Calculated properties

r2SCAN+rVV10 gives ZrRh2SnSb2 (P-4m2) a volume of 21.1 Å³/atom.

r2SCAN+rVV10 gives orthorhombic Ni₂InSb (Pmma) a volume of 16.9 Å³/atom.

OFR2 gives trigonal RhPtSb₂ (P3̄m1) a volume of 19.7 Å³/atom.

DFT (r2SCAN) predicts that cubic Ti₁₆Os₁₆Ir₁₆Ga₁₅Ge (I4̄3m) has a volume of 14.2 Å³/atom.

revTPSS gives tetragonal Pt₂Be₂Zn (P4/mbm) a volume of 11.8 Å³/atom.

DFT (r2SCAN) predicts that trigonal Ta₇Tl₂C₆ (P3̄m1) has a volume of 13.4 Å³/atom.

DFT (r2SCAN) predicts that triclinic K₄Co₂W₂N₇ (P1̄) has a volume of 17.7 Å³/atom.

Measurements on PdSe2 (Pbca) find a volume of 21.20 Å³/atom (diffraction). r2SCAN+rVV10 gives orthorhombic palladium diselenide a volume of 21.9 Å³/atom.

DFT (r2SCAN) gives Ca3In2P4 (Pnnm) a volume of 23.9 Å³/atom.

hybrid DFT (HSE06) gives Li12WMo5O24 (P1) a volume of 13.6 Å³/atom.

hybrid DFT (HSE06) gives inverse spinel magnesium orthostannate (Imma) a volume of 11.5 Å³/atom.

DFT (r2SCAN) gives TlIn11Hf2(BO3)14 (R-3) a volume of 11.0 Å³/atom.

r2SCAN+rVV10 predicts that IrNb3Mo2Te8 (P1) has a volume of 26.3 Å³/atom.

DFT (r2SCAN) predicts that rhombohedral TiNb₃O₆ (R3̄) has a volume of 13.1 Å³/atom.

hybrid DFT (HSE06) gives tetragonal BaAg₂SiS₄ (I4̄2m) a volume of 23.2 Å³/atom.

DFT (r2SCAN) gives tetragonal Ta₅Ge₃ (P4mm) a volume of 16.9 Å³/atom.

hybrid DFT (HSE06) gives rhombohedral Sr₄Ga₆O₁₂(O₂) (R3m) a volume of 17.0 Å³/atom.

DFT (r2SCAN) predicts that tetragonal RhPt₄ (I4/m) has a volume of 15.1 Å³/atom.

r2SCAN+rVV10 predicts that tetragonal Li₃NbS₄ (I4₁/amd) has a volume of 16.9 Å³/atom.

DFT (r2SCAN) gives MnGa14SnAs16 (I-42m) a volume of 23.2 Å³/atom.

DFT (r2SCAN) predicts that rhombohedral RbSc₂Hf₅N₈ (R3̄m) has a volume of 12.6 Å³/atom.

r2SCAN+rVV10 gives Ga2CrS4 (C2/m) a volume of 20.1 Å³/atom.

DFT (r2SCAN) gives tetragonal Mn₂SnO₆ (P4₂/mnm) a volume of 10.1 Å³/atom.

r2SCAN+rVV10 gives trigonal BiIF₂ (P3̄m1) a volume of 22.8 Å³/atom.